Computed values

SrV2O6 [C2/m], at 6 GPa / r2SCAN meta-GGA (remark: without LO-TO splitting) / ω_max(Γ): 931 cm-1
trigonal Zn2AgAu2Ca [No. 164], -2% (0001) biaxial strain / MACE-MPA-0 (machine-learned potential) (remark: without LO-TO splitting) / ω_max(Γ): 173 cm-1
CuIr3 [Cmmm], +1.2% uniaxial strain along [100] / r2SCAN meta-GGA (remark: without LO-TO splitting) / ω_max(Γ): 212 cm-1
NaCl-type CdSe, external pressure of 0.5 GPa / r2SCAN meta-GGA (remark: without LO-TO splitting) / ω_max(Γ): 95 cm-1 [experimental value: CdSe (wurtzite, P63mc) at ambient pressure: zone-centre TO phonon 170 cm⁻¹ (E1)]
orthorhombic ordered In0.75Al0.25As [No. 38] / DFT (PBEsol) (remark: without LO-TO splitting) / ω_max(Γ): 327 cm-1
Ga4NAs3 [Pmm2], on the lattice of Ga4NP3 / HSE06 hybrid DFT (remark: without LO-TO splitting) / ω_max(Γ): 607 cm-1
rhombohedral Ag6SrF8 [No. 148] / PET-MAD-S 1.6 (machine-learned potential) (remark: without LO-TO splitting) / ω_max(Γ): 377 cm-1
TaNb3Ni2 [Amm2], -2.4% biaxial strain in the (100) plane, other dimensions held / DFT (PBEsol) (remark: without LO-TO splitting) / ω_max(Γ): 279 cm-1
monoclinic SnHfGe2O8 [No. 12] / PET-OMAD-S (machine-learned potential) (remark: without LO-TO splitting) / ω_max(Γ): 784 cm-1
trigonal Cu8NiCo3 [No. 164] / DFT (PBEsol) (remark: without LO-TO splitting) / ω_max(Γ): 283 cm-1
orthorhombic Nb2Ta2AsN3 [No. 25], -0.8% (001) biaxial strain / DFT (PBEsol) (remark: without LO-TO splitting) / ω_max(Γ): 546 cm-1
orthorhombic ordered Sn0.2Ge0.1Si0.7 [No. 44] / r2SCAN meta-GGA (remark: without LO-TO splitting) / ω_max(Γ): 475 cm-1
B20 CoSi, -1.5% uniaxial strain parallel to [111] / r2SCAN meta-GGA (remark: without LO-TO splitting) / ω_max(Γ): 454 cm-1 [experimental value: unstrained CoSi (P213): highest zone-centre phonon 420 cm⁻¹ (single crystal, infrared reflectivity)]
trigonal Al3NiRu2 [No. 164], external pressure of 5 GPa / r2SCAN meta-GGA (remark: without LO-TO splitting) / ω_max(Γ): 378 cm-1
monoclinic Sn2Pb3CdS6 [No. 6], external pressure of 6 GPa / DFT (PBEsol) (remark: without LO-TO splitting) / ω_max(Γ): 267 cm-1
tetragonal Cr2Ta3 [No. 139], keeping the Ta3Mo2 lattice / HSEsol (remark: without LO-TO splitting) / ω_max(Γ): 258 cm-1
orthorhombic Hg2MgSe2Te [No. 36] / r2SCAN meta-GGA (remark: without LO-TO splitting) / ω_max(Γ): 280 cm-1
monoclinic Pt2SiGe2 [No. 8] / DFT (PBEsol) (remark: without LO-TO splitting) / ω_max(Γ): 395 cm-1
cubic AgLuMg2 [No. 216] / DFT (PBEsol) (remark: without LO-TO splitting) / ω_max(Γ): 255 cm-1
Li2TlPO4 [I-42m], -1% uniaxial strain along [100] / HSE06 hybrid DFT (remark: without LO-TO splitting) / ω_max(Γ): 1001 cm-1
trigonal Al2CaC2 [No. 164] / r2SCAN meta-GGA (remark: without LO-TO splitting) / ω_max(Γ): 598 cm-1
GaAl3As3Bi [Pmm2] / r2SCAN meta-GGA (remark: without LO-TO splitting) / ω_max(Γ): 369 cm-1
rhombohedral ordered Cd0.2Zn0.8Se [No. 160], -1.5% (0001) biaxial strain / Stillinger-Weber (force field) (remark: without LO-TO splitting) / ω_max(Γ): 336 cm-1
cubic YLiTl2I6 [No. 225] / SevenNet-0 (machine-learned potential) (remark: without LO-TO splitting) / ω_max(Γ): 157 cm-1